Computed values

tetragonal RbAgO (100)/cubic CoAl2O4 (111) by r²SCAN+rVV10 with HSE06 band edges => valence band offset of the film with respect to the substrate 1.28 eV, conduction band offset of the film with respect to the substrate -0.928 eV
InNi3 in P63/mmc, #194 by DFT (r2SCAN) => theoretical E_gap 0.00 eV [experimental value: band gap = 0 eV (a metal, no gap)]
Ca/CdZnTe2 (001) by r²SCAN with HSE06 band edges (remark: this method failed a lab check: a barrier's change between two contacts on one III–V crystal; this method failed a lab check: a barrier's change between two nitrides or other such compounds on Si or Ge) => Ec − EF at the interface -0.0908 eV, EF − Ev at the interface 1.57 eV
orthorhombic FeAl6 (001)/orthorhombic ZnSiN2 (100) Schottky contact by r²SCAN+rVV10 with HSE06 band edges (remark: this method failed a lab check: a barrier's change between two metals on one substrate) => Ec − EF at the interface 2.30 eV, EF − Ev at the interface 2.58 eV
fluorite-type PrH2 (110)/hexagonal AlN (11-20) Schottky contact, coincidence cell 2 by r²SCAN+rVV10 with HSE06 band edges (remark: this method failed a lab check: a barrier's change between two metals on one substrate; 4f levels left out) => Ec − EF at the interface 2.44 eV, EF − Ev at the interface 3.21 eV
Ir3CoRe3Hf in P-6m2, #187 by DFT (r2SCAN) => strain ε of the best symmetry-retaining coincidence lattice with ZnO(0001) 1.9 %, area of the smallest interface cell matching the ZnO(0001) substrate to within 2% 27 Å², epitaxial strain on ZnO(0001) (best simple symmetry-preserving lattice match) 1.9 %, lattice mismatch strain with the ZnO(0001) substrate at the best simple match 1.9 %
cubic BaO (100) grown on cubic KMnF3 (100) by r²SCAN+rVV10 => separation work 0.822 J m-2, shortest distance across the interface 2.03 Å, interfacial dipole -1.51 eV
P63/mcm Ti5Si3(10-10) on R-3c Al2O3(01-12) by r²SCAN+rVV10 => shortest distance across the interface 2.06 Å, interfacial dipole 0.744 eV
IrZr2Th2 in I4/mmm, #139 by DFT (r2SCAN) => film strain on (001) diamond for the best lattice match with symmetry preserved 5.8 %, MCIA on diamond(001) (strain ≤ 2%) 57 Å², lattice mismatch strain with (001) diamond for the best simple match that retains symmetry 5.8 %, lattice-mismatch strain for the best simple fit to a diamond(001) substrate 5.8 %
cubic CoSi2 (110) grown on cubic SrO (100), coincidence cell 2 by r²SCAN+rVV10 (remark: this method failed a lab check: work of separation) => separation work 0.750 J m-2
tetragonal Pt3Ge (211) grown on rock-salt MgO (100) by r²SCAN+rVV10 (remark: this method failed a lab check: work of separation) => separation work 0.939 J m-2
I4/mmm MoSi2(001) on Fm-3m MgO(100) by r²SCAN+rVV10 => shortest distance across the interface 1.73 Å, interfacial dipole 1.58 eV
B2 HoRh (100) grown on cubic AlSb (100), coincidence cell 2 by r²SCAN+rVV10 (remark: this method failed a lab check: work of separation) => separation work 3.08 J m-2
NaCuSi3S7 in P31, (11-20) surface by DFT (r2SCAN) => surface energy per unit area 0.38 J m-2
tetragonal CuAl2 (101) grown on cubic VH2 (111) by r²SCAN+rVV10 => separation work 1.89 J m-2, shortest distance across the interface 1.72 Å, contact potential difference Φ(film) − Φ(substrate) 0.155 eV
cubic RbF (100) grown on cubic KZnF3 (100) by r²SCAN+rVV10 => separation work 1.40 J m-2, shortest distance across the interface 2.03 Å, interfacial dipole -2.33 eV
Cu with V in solid solution (900 K) by DFT (r2SCAN) => GB segregation free energy -0.326 eV, E_seg at the most stable site -0.405 eV, change in crystal volume due to one solute atom 3.91 Å^3
monoclinic MoO2 (10-1) grown on orthorhombic SnS (100) by r²SCAN+rVV10 => shortest distance across the interface 2.68 Å, interfacial dipole 1.48 eV
cubic Ar (110) grown on M'-GdTaO4 (001) by r²SCAN+rVV10 => separation work 0.159 J m-2, shortest distance across the interface 3.19 Å, interfacial dipole -0.497 eV
cubic SnTe (100) grown on cubic InSb (100), coincidence cell 2 by r²SCAN+rVV10 => separation work 0.644 J m-2, shortest distance across the interface 3.10 Å, interfacial dipole 0.0538 eV
CrB-type TaB (010) grown on cubic BP (110), coincidence cell 2 by r²SCAN+rVV10 (remark: this method failed a lab check: work of separation) => separation work 4.27 J m-2
cubic AlAs (100)/zinc-blende BeTe (100), coincidence cell 2 by r²SCAN+rVV10 with HSE06 band edges => valence band offset of the film with respect to the substrate -0.630 eV, conduction band offset of the film with respect to the substrate -1.03 eV
hexagonal AlN (10-10) grown on rhombohedral NiCl2 (0001) by r²SCAN+rVV10 => separation work 0.351 J m-2, shortest distance across the interface 3.35 Å, interfacial dipole 0.0936 eV
rhombohedral Ti5Al2C3 (0001) grown on 4H SiC (0001)A by r²SCAN+rVV10 (remark: this method failed a lab check: work of separation) => separation work 5.28 J m-2
junction between PbGeO3 and NaSbO3 on La0.5Y0.5AlO3(001) by a dielectric-dependent hybrid with spin–orbit coupling => valence band offset of the first layer with respect to the second layer 2.21 eV, theoretical band gap of the first layer 0.929 eV, theoretical band gap of the second layer 4.31 eV
Al15NbTa2Zr2 in I4mm, #107 by DFT (r2SCAN) => V/N 16.4 A^3/atom
trigonal SiO2 (10-10)/HfO2 (010) (Pbca) by r²SCAN+rVV10 with HSE06 band edges => valence band offset of the film with respect to the substrate -0.455 eV, conduction band offset of the film with respect to the substrate 1.40 eV
ditantalum carbide (Ta2C) in Fd-3m, #227, NM calculation by DFT (r2SCAN) => V/N 13.9 A^3/atom [experimental value: Ta2C (P-3m1): volume = 13.77 Å³/atom (293 K, diffraction)]
zinc-blende ZnTe (100)/chalcopyrite CuInTe2 (001), coincidence cell 2 by r²SCAN+rVV10 with HSE06 band edges => valence band offset of the film with respect to the substrate -0.449 eV, conduction band offset of the film with respect to the substrate 0.754 eV
W(110) on Y2SiO5(001) (X2 oxyorthosilicate structure) by r²SCAN+rVV10 with HSE06 band edges => Ec − EF at the interface 2.98 eV
cubic VH2 (110) grown on defect chalcopyrite ZnAl2Te4 (001) by r²SCAN+rVV10 => shortest distance across the interface 1.91 Å, interfacial dipole -0.913 eV
rutile RuO2 (110) grown on cubic ScPt3 (100) by r²SCAN+rVV10 => separation work 3.05 J m-2, shortest distance across the interface 2.07 Å, contact potential difference Φ(film) − Φ(substrate) 0.843 eV